PBE+D3 predicts that the (110) face of zinc-blende copper(I) chloride (16.8 Å film) (remark: doubtful: the cells may differ in a second way, such as a distortion that only some of them made, so their differences needn't come from the stated change) has an electron affinity χ of 3.94 eV. PBE predicts that a two-dimensional crystal of scandium(III) telluride has an electron affinity χ of 4.72 eV. HSE06+D3(BJ) gives the (100) face of Zr4CP4 (space group I4/mmm) (9.2 Å film) an electron affinity χ of 4.33 eV. Experimentally, GeSe (Pnma) has an electron affinity of 4.27 eV (ionisation energy less the band gap). HSE06@PBE gives a two-dimensional crystal of α-germanium selenide (space group Pnma) (3 layers) an electron affinity χ of 3.43 eV. rSCAN predicts that the (110) face of aluminum tantalate (space group I41md) (9.2 Å film) has an electron affinity χ of 4.92 eV. PBEsol predicts that the (001) face of ordered Ge0.25Si0.75 (space group P2/m) (20.1 Å film, hydrogen-capped) has an electron affinity χ of 3.85 eV. LAK predicts that a two-dimensional crystal of Pb3Bi2Sb4Te12 has an electron affinity χ of 4.04 eV. HSE06 predicts that the (010) surface of Ge2Sb2Te5 (space group Cm) (6.1 Å film) has an electron affinity χ of 3.83 eV. revPBE predicts that the (001) surface of CoSbS (space group P213) (5.8 Å film) has an electron affinity χ of 4.06 eV. PBEsol gives the (11-20) surface of LuCuNI (space group P3m1) (5.6 Å film) an electron affinity χ of 2.82 eV. PBEsol predicts that the (101) face of ordered Sr0.5Ba0.5H2 (space group P4/mmm) (10.6 Å film) has an electron affinity χ of 2.77 eV. optB88-vdW gives the (001) face of lanthanum niobate (space group I41/a) (11.5 Å film) an electron affinity χ of 3.04 eV. Experiment gives CuInS2 (chalcopyrite, I-42d) an electron affinity of 4.04 eV. WC gives the (110) surface of chalcopyrite CuInS2 (space group I-42d) (5.9 Å film) an electron affinity χ of 4.27 eV. PBE gives the (100) face of rutile germanium dioxide (8.8 Å film) an electron affinity χ of 6.48 eV. r2SCAN predicts that the (100) face of ordered CdS0.6Se0.4 (space group I-4m2) (8.4 Å film) has an electron affinity χ of 4.19 eV. LDA predicts that a sheet of tetragonal BiOI (space group P4/nmm) (2 layers) has an electron affinity χ of 5.09 eV. Experiment gives BN (cubic, F-43m) an electron affinity of -0.3 eV. revTPSS predicts that a two-dimensional crystal of boron nitride (space group P-6m2) (4 layers) (remark: doubtful) has an electron affinity χ of 1.38 eV. PBE+D3(BJ) predicts that the (11-20) face of ordered AlP0.6As0.4 (space group R3m) (5.9 Å film) has an electron affinity χ of 5.08 eV. PBEsol gives the (110) face of B2 rubidium bromide (17.3 Å film) an electron affinity χ of 1.55 eV. PBEsol gives the (001) face of Cu4TiS4 (space group I-42m) (5.2 Å film) an electron affinity χ of 4.28 eV. HSE06 predicts that a two-dimensional crystal of cadmium fluoride has an electron affinity χ of 4.41 eV. PBE gives the (001) surface of β-TaNO (space group P21/c) (5.2 Å film) an electron affinity χ of 4.59 eV. As measured, SnO2 (P42/mnm) has an electron affinity of 4.9 eV. HSE06@PBE gives the (100) face of tin dioxide (space group I-4) (10.0 Å film) an electron affinity χ of 5.92 eV. PBE predicts that the (100) face of ordered CdS0.2Se0.8 (space group Imm2) (6.5 Å film) has an electron affinity χ of 4.19 eV.